Calculated properties

PET-OMAD-S (machine-learned potential) run on Ir (iridium) finished: V/N = 14.0 Å3/atom [lab value: volume 14.15 Å³/atom (diffraction)]
DFT-PBE run on HfZr2AlN4 (space group I-4m2) finished: V/N = 11.4 Å3/atom
DFT-r2SCAN run on GaAs (gallium arsenide), at 1.5 gigapascals finished: V/N = 22.5 Å3/atom [lab value: GaAs (F-43m) at ambient pressure: volume 22.59 Å³/atom (diffraction)]
DFT-PBEsol run on iron pyrite (FeS₂) finished: V/N = 12.6 Å3/atom [lab value: volume 13.25 Å³/atom (295 K, diffraction)]
PET-OMAD-S (machine-learned potential) run on PbGaY (space group No. 216) finished: V/N = 26.8 Å3/atom
PET-MAD-S 1.6 (machine-learned potential) run on RhRu (space group No. 164) finished: V/N = 13.6 Å3/atom
DFT-PBEsol run on TiO2 (space group Pnma) finished: V/N = 16.5 Å3/atom [lab value: TiO2 (P42/mnm): volume 10.41 Å³/atom (diffraction)]
DFT-PBE run on kotulskite (palladium monotelluride) (space group No. 194) finished: V/N = 22.6 Å3/atom [lab value: volume 21.17 Å³/atom (diffraction)]
DFT-r2SCAN run on RhRu₃ (space group No. 221) finished: V/N = 13.6 Å3/atom
DFT (LDA) run on fluorite CdF2 (space group Fm-3m) finished: V/N = 12.5 Å3/atom [lab value: volume 13.03 Å³/atom (diffraction)]
DFT-PBEsol run on TiAgAl (space group I4mm) finished: V/N = 15.9 Å3/atom
LAK run on B2 WMo (space group No. 221) finished: V/N = 16.4 Å3/atom
GFN1-xTB (tight binding) run on 2H-SiGe, +2.4% isotropic strain within the (0001) plane finished: V/N = 24.0 Å3/atom
PET-OMAD-S (machine-learned potential) run on Be (beryllium) (space group No. 194) finished: V/N = 7.8 Å3/atom [lab value: volume 8.11 Å³/atom (diffraction)]
DFT-r2SCAN run on ε-ZrH2 (space group I4/mmm), -3.6% uniaxial strain along [100] finished: V/N = 9.1 Å3/atom [lab value: unstrained ZrH2 (I4/mmm): volume 9.13 Å³/atom (diffraction)]
DFT-PBEsol run on NbV (space group Pm-3m) finished: V/N = 15.3 Å3/atom
DFT (LDA) run on Ca3NSb (space group Pm-3m) finished: V/N = 21.4 Å3/atom [lab value: volume 22.87 Å³/atom (diffraction)]
DFT-PBEsol run on AlGaN₂ (space group No. 156) finished: V/N = 10.9 Å3/atom
DFT-PBEsol run on Zn₂STe (space group No. 156) finished: V/N = 23.4 Å3/atom
DFT-r2SCAN run on MoNbN₂ (space group No. 25) finished: V/N = 10.5 Å3/atom
PET-OMAD-S (machine-learned potential) run on Al₃PSb₂ (space group No. 44) finished: V/N = 25.8 Å3/atom
DFT-PBE run on D022 tantalum trialuminide finished: V/N = 15.9 Å3/atom [lab value: volume 15.75 Å³/atom (293 K, diffraction)]
DFT-r2SCAN run on hcp zinc finished: V/N = 14.4 Å3/atom [lab value: volume 15.21 Å³/atom (diffraction)]
DFT (LDA) run on Cs2GeCl6 (space group Fm-3m) finished: V/N = 25.6 Å3/atom [lab value: volume 29.56 Å³/atom (diffraction)]
PET-OMAD-S (machine-learned potential) run on AlN (aluminum nitride), under uniaxial strain of -0.75% in the [112̄0] direction finished: V/N = 10.4 Å3/atom [lab value: unstrained AlN (P63mc): volume 10.43 Å³/atom (diffraction)]
DFT-PBEsol run on CdAg₂ (space group No. 166) finished: V/N = 17.6 Å3/atom
DFT-r2SCAN run on B2 RhY finished: V/N = 19.9 Å3/atom [lab value: volume 19.77 Å³/atom (diffraction)]
DFT-PBE run on OsO₂ (osmium dioxide) (space group No. 136), -1.5% isotropic strain within the (110) plane finished: V/N = 10.7 Å3/atom [lab value: unstrained OsO2 (P42/mnm): volume 10.75 Å³/atom (diffraction)]
DFT-PBE run on AgCu2Sn (space group P-6m2) finished: V/N = 18.5 Å3/atom
DFT (LDA) run on GaBAsSb (space group R3m) finished: V/N = 19.8 Å3/atom
revTPSS run on GaAl2BN4 (space group I-42m), +0.8% biaxial strain in the (100) plane finished: V/N = 9.5 Å3/atom
Tersoff (force field) run on zinc-blende ZnO, under uniaxial strain of -1% in the [001] direction finished: V/N = 11.8 Å3/atom [lab value: unstrained ZnO (P63mc): volume 11.90 Å³/atom (298 K, diffraction)]